Calculated properties

formula; space group; case; functional; remark; result; expt.
gallium monophosphide; R-3m; under biaxial strain of +1% in the (11-20) plane; PBEsol; -; volume 20.5 Å³/atom; unstrained GaP (F-43m): volume 20.24 Å³/atom (diffraction)
GaB5N4P2; Amm2; under 1.5 GPa; HSE06@PBE; -; calculated bandgap energy 1.33 eV; -
SbFeNi2O6; R3; under biaxial strain of +2% in the (0001) plane; WC; -; magnetic moment per atom 0.50 μB per atom; -
copper diarsenate; C2; +2% biaxial strain in (100), no Poisson relaxation; PBE; not the ground state; "N(E) within ~0.4 eV of E_F 0.180 states/eV per atom; spin polarization near the Fermi level -4.44 %; largest single-site spin moment (m_max) 0.575 Bohr magnetons; average in-plane stress (tensile positive) 3.672 GPa"; -
Sc3AlN4; R-3m; -1.5% uniaxial strain along [11-20]; PBE; doubtful: the gap is so narrow that the bands may be inverted; m_h* (harmonic average over directions) 0.406 m₀; -
MoOS; P4/nmm; -; PBE+D3(BJ); -; "N(E) within ~0.2 eV of E_F 0.572 states/eV per atom; G_VRH 25.92 GPa; VRH-averaged elastic modulus E 70.66 GPa; C11 234.4 GPa; C12 157.5 GPa; C13 26.76 GPa"; -
body-centered cubic strontium; -; -; LDA; -; volume 47.8 Å³/atom; Sr (Fm-3m): volume 56.32 Å³/atom (diffraction)
Cu3In5Sn3Sb; Amm2; +0.8% uniaxial strain along [010]; revPBE+D3(BJ); -; volume 23.4 Å³/atom; -
LaCsCl4; R-3m; under 6 GPa; WC; -; lowest zone-centre optic mode frequency (negative when imaginary) 49.34 1/cm; -
Ru2PbCaO6; I-42m; -; PBE; -; "calculated density 7.443 g/cm3; mean NN distance 2.102 angstrom; cell parameter a 5.506 angstrom; c 8.028 angstrom; Ca-site bond length averaged over the 12 nearest neighbours 2.792 angstrom"; -
GeCSi6; R3; -; GFN1-xTB (tight binding); -; volume 17.7 Å³/atom; -
Cd2C; Fm-3m; -; r2SCAN; without LO-TO splitting; top zone-centre optical mode 170 1/cm; -
Hg3SeTe2; P3m1; -; MACE-MPA-0 (machine-learned potential); -; "C44 12.22 GPa; VRH Poisson's ratio 0.334; longitudinal sound velocity v_l (polycrystalline) 2.766 km s⁻¹; shear sound speed (polycrystalline) 1.382 km s⁻¹; Debye temperature from elastic constants 141.0 K"; -
Cu4Gd2Ge3Si; P4mm; -; PBE+U; -; formation enthalpy -0.51 eV per atom; -
VLaTe4; P2/m; -; PBE+D3(BJ); -; first-shell ⟨d⟩ at the Te site 2.775 angstrom; -
wurtzite InN; P63mc; -; r2SCAN0; -; calculated E_g^dir 1.491 eV; band gap 0.7 eV (photoluminescence)
Al3Ta3C5; P6_3/mmc; -; LAK; -; N(E) within ~0.4 eV of E_F 0.233 states/eV per atom; -
Sn4S5Se3; -; two-dimensional structure, in-plane uniaxial ε = +0.5%, ⊥ shortest lattice translation; HSEsol; doubtful; ionization potential (IP) 6.68 eV; -
CuAu-ordered Ga2AsSb; P-4m2; under biaxial strain of -1.2% in the (001) plane; r2SCAN; without LO-TO splitting; top zone-centre optical mode 249 1/cm; -
Fe2Mn; P-3m1; -; PET-OMat-S (machine-learned potential); -; lowest zone-centre optic mode frequency (negative when imaginary) 104.7 1/cm; -
cubic perovskite strontium cobaltate; -; under biaxial strain of -0.5% in the (001) plane; PBEsol; -; magnetic moment per atom 0.48 μB per atom; unstrained SrCoO3 (cubic perovskite, Pm-3m): saturation moment per atom 0.5 μB
Ti6ZrN7; C2/m; under biaxial strain of -1.5% in the (001) plane; PBEsol; -; volume 9.5 Å³/atom; -
CdScInO4; R3m; +1.5% uniaxial strain along [0001]; RPBE; -; m_h* (harmonic average over directions) 2.344 m₀; -
indium metal; P6/mmm; -; PBEsol; -; N(E) within ~0.4 eV of E_F 0.544 states/eV per atom; -
Ru2Cu5Al5; R3; -; PBE; -; calculated bandgap energy 0.00 eV; -
Zn3Cd3Sb4; P-42m; at 6 GPa; PBEsol; -; "cell parameter a 6.416 angstrom; c 5.966 angstrom; calculated density 6.900 g/cm3; mean NN distance 2.679 angstrom; Zn-site bond length averaged over the 4 nearest neighbours 2.624 angstrom"; -
TiHfSi2; Cmmm; -; PBE; -; volume 16.2 Å³/atom; -
TiCuPt; F-43m; -; EAM (force field); -; lowest zone-centre optic mode frequency (negative when imaginary) 161.3 1/cm; -
MgZnO2; R3m; -1% biaxial strain in the (10-10) plane; PET-MAD-S 1.6 (machine-learned potential); -; "energy relative to the unstrained structure 1.499 meV atom⁻¹; average in-plane stress (tensile positive) -2.008 GPa"; -
Zr3GeO8; I-42m; -; GW (G0W0@PBE); -; calculated bandgap energy 5.59 eV; -
HfVTi2O8; Cmmm; +1.6% uniaxial strain along [100], other dimensions held; vdW-DF-C09; -; largest single-site spin moment (m_max) 0.832 Bohr magnetons; -
NiCu2Al; P2/m; +1% biaxial strain in the (001) plane, other dimensions held; PBE; -; "N(E) within ~0.2 eV of E_F 0.463 states/eV per atom; average electron speed at the Fermi level 5.214 10⁵ m/s; energy relative to the unstrained structure 1.986 meV atom⁻¹"; -